DFT results

Compound & Space group & Case & Method & Mean atomic volume [A^3/atom] & experiment \\
\hline
RuRh2In3 & I4/mmm & I4/mmm order with 67% unlike pairs & PET-MAD-S 1.6 (machine-learned potential) & 16 & - \\
MgSiO3 post-perovskite & Cmcm & (001) biaxial strain, ε = -3% & r2SCAN & 8 & unstrained MgSiO3 (Pbca): volume = 10.41 Å³/atom (diffraction) \\
tetragonal Mg3BeN2O & P4/mmm & - & MACE-MPA-0 (machine-learned potential) & 10 & - \\
CH3Cl & Cmc21 & - & rVV10 & 11 & - \\